| Crystal | Space group | System | Method | Volume [Å³/atom] | measured |
|---|---|---|---|---|---|
| GeO7SiY2 | Cm, no. 8 | -0.5% uniaxial strain along [001] | SevenNet-l3i5+D3(BJ) (machine-learned potential) | 13.7 | - |
| Nb3Sn | Pm-3m | - | PW91 | 19.0 | Nb3Sn (Pm-3n): volume = 18.64 Å³/atom (diffraction) |
| HgSeTeZn | P3m1, no. 156 | +1.5% biaxial strain in the (11-20) plane | DFT (PBEsol) | 28.8 | - |
| Zr2CN | P-1 | - | DFT (PBEsol) | 12.4 | - |